Task: estimate the SevenNet-l3i5 (machine-learned potential) result for InMg2O2P in I4/mmm, no. 139 (remark: without LO-TO splitting).
Answer: top zone-centre optical mode 524 cm^-1

Q: What does GGA-PBE give for SbTa in P6_3/mmc, no. 194 (remark: without LO-TO splitting)?
A: The top zone-centre optical mode is 166 cm^-1.

Task: estimate the PET-OMat-S (machine-learned potential) result for Ga6InN7 in R-3m, no. 166 (remark: without LO-TO splitting).
Answer: top zone-centre optical mode 598 cm^-1

Q: What does MACE-MPA-0 (machine-learned potential) give for antiperovskite La3InO in Pm-3m (remark: without LO-TO splitting)?
A: The top zone-centre optical mode is 243 cm^-1.

Q: What does GGA-PBEsol give for Mg4SSeTe2 in P-42m (+1% biaxial strain in the (001) plane) (remark: without LO-TO splitting)?
A: The top zone-centre optical mode is 308 cm^-1.

Q: What does GGA-PBE give for CoNiPtRu in Pmmm, no. 47 (remark: without LO-TO splitting)?
A: The top zone-centre optical mode is 237 cm^-1.

Task: estimate the GGA-PBEsol result for CoFePt2 in Pmmm, no. 47 (remark: without LO-TO splitting).
Answer: top zone-centre optical mode 238 cm^-1

Task: estimate the PET-OMat-S (machine-learned potential) result for GaInSb2 in P3m1, no. 156 (remark: without LO-TO splitting).
Answer: top zone-centre optical mode 189 cm^-1

Q: What does PET-MAD-S 1.6 (machine-learned potential) give for Ge3Si in P6_3mc, no. 186 (+3% shear deformation between [0001] and [1-100]) (remark: without LO-TO splitting)?
A: The top zone-centre optical mode is 394 cm^-1.

Task: estimate the GGA-PBE result for BaGaGeH in P3m1, no. 156 ((11-20) in-plane biaxial strain of +4.5%) (remark: without LO-TO splitting).
Answer: top zone-centre optical mode 1037 cm^-1

Experiment gives unstrained CuGaSe2 (chalcopyrite, I-42d) a highest zone-centre phonon of 273 cm⁻¹ (single crystal, E mode, Raman).
Task: estimate the LDA result for chalcopyrite CuGaSe2 in I-42d (+1.6% biaxial strain in the (001) plane, other dimensions held) (remark: without LO-TO splitting).
Answer: top zone-centre optical mode 239 cm^-1

Task: estimate the GGA-PBEsol result for tantalum pentoxide in Pbam, no. 55 (remark: without LO-TO splitting).
Answer: top zone-centre optical mode 1011 cm^-1

Q: What does SevenNet-0 (machine-learned potential) give for Na2PrTe2F in Cmmm (remark: without LO-TO splitting)?
A: The top zone-centre optical mode is 165 cm^-1.

Q: What does GGA-PBE give for CsCl-type cesium auride (remark: without LO-TO splitting)?
A: The top zone-centre optical mode is 48 cm^-1.

Task: estimate the PET-OMat-S (machine-learned potential) result for AlGaPSb in R3m, no. 160 (+3% (10-10) biaxial strain, out-of-plane dimension fixed) (remark: without LO-TO splitting).
Answer: top zone-centre optical mode 345 cm^-1

When MoO2 (monoclinic, P21/c) is measured, the highest zone-centre phonon is 740 cm⁻¹ (film, Raman spectroscopy).
Q: What does r²SCAN give for molybdenum dioxide in P4_2/mnm, no. 136 (using the PbO2 cell parameters) (remark: without LO-TO splitting)?
A: The top zone-centre optical mode is 394 cm^-1.

Task: estimate the GGA-PBEsol result for CsCdBr3 in P63/mmc (remark: without LO-TO splitting).
Answer: top zone-centre optical mode 182 cm^-1

As measured, HgTe (zinc blende, F-43m) has a highest zone-centre phonon of 116 cm⁻¹ (film, 1.5 K, resonant Raman scattering).
Task: estimate the MACE-MPA-0+D3(BJ) (machine-learned potential) result for HgTe in F-43m (+2.4% uniaxial strain along [001]) (remark: without LO-TO splitting).
Answer: top zone-centre optical mode 107 cm^-1

In the lab, TiO2 (rutile, P42/mnm) shows a highest zone-centre phonon of 826 cm⁻¹ (Raman-active B2g mode).
Q: What does GGA-PBEsol give for baddeleyite titanium dioxide (remark: without LO-TO splitting)?
A: The top zone-centre optical mode is 779 cm^-1.

In the lab, BiTe (P-3m1) shows a highest zone-centre phonon of 128 cm⁻¹ (film, Raman at room temperature).
Q: What does GFN1-xTB (tight binding) give for bismuth monotelluride in Fm-3m, no. 225 ((110) in-plane biaxial strain of +1%) (remark: without LO-TO splitting)?
A: The top zone-centre optical mode is 159 cm^-1.

Task: estimate the SevenNet-l3i5 (machine-learned potential) result for TiIr2NiSi4 in Pm (remark: doubtful: it relaxed to a cell whose proportions differ from the given one's by over 8%; without LO-TO splitting).
Answer: top zone-centre optical mode 478 cm^-1

Q: What does PET-OMat-S (machine-learned potential) give for Cd4Mn2S3Se3 in P3m1, no. 156 (remark: without LO-TO splitting)?
A: The top zone-centre optical mode is 299 cm^-1.

Task: estimate the PET-OMat-S (machine-learned potential) result for CdPt7 in Fm-3m, no. 225 (remark: without LO-TO splitting).
Answer: top zone-centre optical mode 202 cm^-1

Q: What does SevenNet-0 (machine-learned potential) give for Ba2NbTe6Ti in P-3m1, no. 164 (remark: without LO-TO splitting)?
A: The top zone-centre optical mode is 129 cm^-1.

Q: What does MACE-MPA-0 (machine-learned potential) give for TiTaC2 in Pmmn (+2.4% uniaxial strain along [100]) (remark: without LO-TO splitting)?
A: The top zone-centre optical mode is 662 cm^-1.

As measured, ZnO (P63mc) has a highest zone-centre phonon of 552 cm⁻¹ (the silent B1 mode, at 10 K, by inelastic neutron scattering, on a single crystal).
Task: estimate the GGA-PBE result for zinc-blende ZnO ((111) in-plane biaxial strain of +1%) (remark: without LO-TO splitting).
Answer: top zone-centre optical mode 354 cm^-1

As measured, SnS2 (P-3m1) at ambient pressure has a highest zone-centre phonon of 339 cm⁻¹ (single crystal, room-temperature far-infrared reflectivity).
Q: What does PBE+D3(BJ) give for 2H-SnS2 in P-3m1 (at 4.5 GPa) (remark: without LO-TO splitting)?
A: The top zone-centre optical mode is 341 cm^-1.

Task: estimate the r²SCAN result for thallium bismuth selenide in R-3m, no. 166 (using the TlBiS2 cell parameters) (remark: without LO-TO splitting).
Answer: top zone-centre optical mode 161 cm^-1

Q: What does GGA-PBEsol give for tungsten phosphide in P-6m2, no. 187 ((0001) in-plane biaxial strain of +1.5%) (remark: without LO-TO splitting)?
A: The top zone-centre optical mode is 398 cm^-1.

Task: estimate the revPBE result for a 2D slab of tin diselenide (remark: without LO-TO splitting).
Answer: top zone-centre optical mode 246 cm^-1

Q: What does PBE+D3(BJ) give for zirconium silicon telluride in P4/nmm, no. 129 (uniaxially strained by -3% along [110], zero transverse strain) (remark: without LO-TO splitting)?
A: The top zone-centre optical mode is 349 cm^-1.

Task: estimate the GGA-PBE result for MgO2Zn in Pmn2_1, no. 31 (remark: without LO-TO splitting).
Answer: top zone-centre optical mode 532 cm^-1